We ran PBEsol on trigonal InBNSb [P3m1, trigonal] (ε_biax = +1.5% in the (11-20) plane, all other strains zero) and found that its calculated energy band gap is 0.00 eV.
We ran PBE on Ta2CN [Pmmm] (Pmmm order) and found that its calculated energy band gap is 0.00 eV.
We ran GW (G0W0 from PBE) on 2H-tungsten diselenide and found that its calculated lowest direct band-gap energy E_dir is 1.972 eV. As measured, it has a smallest direct gap of 1.69 eV (0 K, reflectance of the A exciton).
When orthorhombic cesium gold lithium chloride CsAuLiCl3 [Ama2, orthorhombic] is calculated with PBE, the mass per unit volume is 3.904 g cm⁻³, the mean distance to the closest neighbouring atom is 2.538 Å, the lattice constant a is 5.782 Å, the unit-cell parameter b is 13.10 Å, the c lattice constant is 9.954 Å and the avg. NN distance at the Li site (2 neighbors) is 2.368 Å.
We ran PBEsol+D3(BJ) on trigonal gallium aluminum arsenide Ga2AlAs3 [P3m1, trigonal] and found that its lowest q = 0 optical phonon frequency ν_opt (minus sign if imaginary) is 55.35 1/cm.
We ran PBEsol on SiGe3 [P3m1] (+1.5% biaxial strain in the (0001) plane) and found that its energy difference ΔE with respect to the unstrained lattice is 5.414 meV atom⁻¹ and its ⟨σ_∥⟩ (tension positive) is 2.539 GPa.
When orthorhombic K3SbAs2Cl2 [Fmm2, orthorhombic] (at a pressure of 3 GPa) is calculated with RPBE (remark: doubtful), the electronic density of states near the Fermi level (within about 0.2 eV) is 0.165 states/eV per atom.
We ran PBE on monoclinic NiCu2Al intermetallic [P2/m, monoclinic] ((001) in-plane biaxial strain of +1%) (remark: doubtful) and found that its strain perpendicular to the (001) plane is -0.673 %.
When TiTaW2Mo4 [P4/mmm] is calculated with PBEsol, the C33 is 454.0 GPa and the C44 is 98.28 GPa.
We ran GFN1-xTB (tight binding) on trigonal ordered Sn0.25Si0.75 [P3m1, trigonal] and found that its incompressibility is 74 GPa.
We ran r²SCAN on hexagonal SiSb [P6_3/mmc, hexagonal] (remark: doubtful: it includes the strain energy of another functional's geometry) and found that its ΔE (vs. P-6m2 phase) is -482.4 meV atom⁻¹.
We ran PBE on tetragonal CuGaBSe4 [I-4, tetragonal] and found that its mass per unit volume is 5.190 g cm⁻³, its mean distance to the closest neighbouring atom is 2.192 Å, its lattice constant a is 5.103 Å, its c lattice constant is 11.30 Å and its avg. NN distance at the Se site (3 neighbors) is 2.323 Å.
When orthorhombic niobium tungsten silicide NbW2Si6 [C222, orthorhombic] (+3% [100] uniaxial strain) is calculated with PBEsol, the lattice constant a is 4.810 Å, the unit-cell parameter b is 8.008 Å, the c lattice constant is 6.493 Å, the mass per unit volume is 8.353 g cm⁻³, the mean distance to the closest neighbouring atom is 2.536 Å and the distance from silicon to the closest atom in its first coordination shell is 2.516 Å.
When monoclinic ordered Ge0.75Sn0.25 [Cm, monoclinic] is calculated with PBEsol, the avg. NN distance at the Sn site (4 neighbors) is 2.618 Å.
When cubic zinc cobaltite [Fd-3m, cubic] is calculated with PBE+U, the net magnetization is 0.00 μ_B/atom.
We ran RPBE+SOC on cubic PtFe intermetallic [Pm-3m, cubic] (fixed CoFe cell) and found that its calculated energy band gap is 0.00 eV. In experiments on unstrained PtFe (P4/mmm), the band gap is 0 eV (metallic, no gap).
When an ultrathin sheet of AlNbAs2Cl2 (fixed AlNbAs2Br2 cell) is calculated with PBEsol (remark: doubtful), the conduction band minimum below the vacuum level is 4.96 eV.
When monoclinic SnSSe [Cm, monoclinic] ((001) in-plane biaxial strain of +2%) is calculated with r²SCAN+D3(BJ), the conduction-band effective mass is 0.40 m_e.
We ran PBE+D3(BJ) on monoclinic InNbS2Se2 [Pm, monoclinic] (uniaxial ε_[001] = +1.5%, ε_⊥ = 0) and found that its energy difference ΔE with respect to the unstrained lattice is 0.968 meV atom⁻¹ and its stress along the uniaxial loading direction (positive for tension) is 0.885 GPa.
When HfSnS3Se [P3m1] (+2.4% uniaxial strain along [1-100], other dimensions held) is calculated with r²SCAN+rVV10, the conduction-band effective mass is 0.48 m_e.
When α-lithium aluminum oxide is calculated with GW (G0W0 from PBEsol), the calculated energy band gap is 8.95 eV.
When tetragonal cesium lead triiodide ((001) in-plane biaxial strain of -2%) is calculated with PET-MAD-S 1.6+D3(BJ) (machine-learned potential), the energy difference ΔE with respect to the unstrained lattice is 4.397 meV atom⁻¹ and the ⟨σ_∥⟩ (tension positive) is -0.792 GPa.
When HfZrO4 [P-4m2] (+1.2% biaxial strain in the (001) plane) is calculated with PBEsol, the lowest q = 0 optical phonon frequency ν_opt (minus sign if imaginary) is 65.69 1/cm and the average electronic part of the relative permittivity is 5.381.
We ran GW (G0W0 from PBE) on trigonal potassium silver bromide KAgBr2 [P-3m1, trigonal] and found that its calculated lowest direct band-gap energy E_dir is 4.041 eV.